Simulation summary

ScBiY2S6 [#73] | DFT-r2SCAN | volume 25 Å³/atom
Mo4GaLi2Rb3O16 [#122] | r²SCAN+U | volume 16 Å³/atom; vs experiment: volume 16.09 Å³/atom (296 K, diffraction)
Ta6MgO16 [#25] | DFT-r2SCAN | volume 12 Å³/atom
La12Ru36Si23B [P-6m2] | DFT-r2SCAN | volume 17 Å³/atom
SnCu2Na [#166] | r²SCAN+rVV10 | volume 22 Å³/atom
Ga2Cu2Ca5As4S2 [#160] | r²SCAN+rVV10 | volume 22 Å³/atom
Bi2SF4 [Cmcm] | r²SCAN+rVV10 | volume 16 Å³/atom
Cu4Ru2Ba2P5 [#139] | DFT-r2SCAN | volume 18 Å³/atom